lead hafnium oxide (PbHfO3) (C2/m), (110) surface plane, slab thickness = 3.7 Å
functional: HSE06
calculated bandgap: 4.5 eV
experiment: bulk PbHfO3 (perovskite, Pbam): band gap 3.4 eV (optical measurement)

Zr3AlS (Cmcm), Al_i^0, supercell size: 30 atoms, reference: pure elements
functional: PBEsol
E_form: 2.2 eV

boron monoselenide (BSe) (Fmm2), 2D sheet, thickness of 4 layers
functional: LDA
E_vac − E_CBM: 3.5 eV

Ti2Pt (I4/mmm), neutral N interstitial, 27-atom cell
functional: HSE06
density of electronic states g(E) within roughly 0.4 eV on either side of the Fermi level: 0.509 states/eV per atom

Y2ScIn3Se6(010) surface (C2/m), slab thickness = 6.0 Å
functional: HSE06
surface energy: 0.7 J m-2

Ca2Sn2AsP, (110) film, about 12 Å thick, with Sr for the outermost Ca
functional: PBEsol
⟨d_NN⟩: 2.638 angstrom
height difference Δz between the highest and lowest atoms: 9.168 angstrom
nearest-neighbor distance between a substituted site and the rest of the film: 2.950 angstrom

PtNiZn3(001) surface (C2/c), slab thickness = 6.4 Å
functional: HSE12s+SOC
remark: doubtful: it includes the strain energy of another functional's geometry
surface energy: 1.3 J m-2

wurtzstannite copper zinc silicon selenide, Ge_Zn, 1-in-4 replacement
functional: SG4
calculated largest gap near E_F: 0.734 eV
calculated HOMO-LUMO energy gap ΔE_HL: 0.734 eV
experiment: undoped Cu2ZnSiSe4 (orthorhombic, wurtzite-derived, Pmn21): band gap 2.2 eV